DFT results

orthorhombic CsKPdI4 (space group Pmmm) by PBEsol -> formation energy per atom -1.13 eV/atom
rhombohedral Li5HF4 (space group R-3m), (0001) plane strained biaxially by +1% by RS-DDH -> calculated smallest valence-to-conduction band gap at the same k-point 9.292 eV
orthorhombic K2ZnS2 (space group Ibam) by r2SCAN -> lowest zone-centre optic mode frequency (negative when imaginary) 89.88 cm^-1
trigonal LiYS2 (space group P-3m1) by HSE06 -> calculated band-gap energy 2.90 eV
cubic LiBC4P4 (space group P-43m) by HSE06 -> mean atomic volume 28.4 A^3/atom
trigonal Hf2SnSSe5 (space group P3m1), ε_[11-20] = +0.8%, uniaxial by PET-OMAD-S+D3(BJ) (machine-learned potential) -> strain energy Es 0.462 meV/atom, longitudinal stress in uniaxial tension (+) or compression (−) 0.819 GPa
monoclinic LuAlNb2O8 (space group Cm) by r2SCAN -> one-third of the trace of the high-frequency dielectric tensor 4.027, long-wavelength refractive index n∞ averaged over polarisation directions 2.007
SrCaMo2O8 (space group I-4) by PBEsol -> electron band mass 2.65 m_e
orthorhombic LuHfZr2 (space group Cmmm), lattice fixed to that of ScHfZr2 by PBEsol -> λe-ph 1.192, mean free path of electrons at 300 K 2.068 nm
tetragonal Rb3TaO8 (space group I-42m) by PBEsol (remark: without LO-TO splitting) -> highest Γ-point phonon frequency 903 cm^-1 [experimental value: highest zone-centre phonon 831 cm⁻¹ (powder, room-temperature Raman)]
orthorhombic BaCaO2 (space group Pmma) by PET-OMat-S+D3(BJ) (machine-learned potential) (remark: doubtful: the cell and its end members may not have kept one structure) -> excess enthalpy over a mechanical mixture of P63/mmc BaO and P63/mmc CaO 187.4 meV/atom
tetragonal Mg6HgO7 (space group I4/mmm) by SevenNet-0 (machine-learned potential) -> formation energy per atom -2.28 eV/atom
monoclinic Ga3Al2As4Sb (space group Cm) by HISS -> mean atomic volume 23.7 A^3/atom
orthorhombic K4IBrCl2F4 (space group Amm2), -4.5% equibiaxial strain in (001), other strain components zero by r2SCAN -> lowest zone-centre optic mode frequency (negative when imaginary) 45.13 cm^-1, one-third of the trace of the high-frequency dielectric tensor 2.677, long-wavelength refractive index n∞ averaged over polarisation directions 1.636
orthorhombic In3GaNAs3 (space group Amm2) by PBEsol (remark: without LO-TO splitting) -> highest Γ-point phonon frequency 438 cm^-1
cubic BaSrGe (space group F-43m) by PET-OMat-S (machine-learned potential) -> lowest zone-centre optic mode frequency (negative when imaginary) 92.99 cm^-1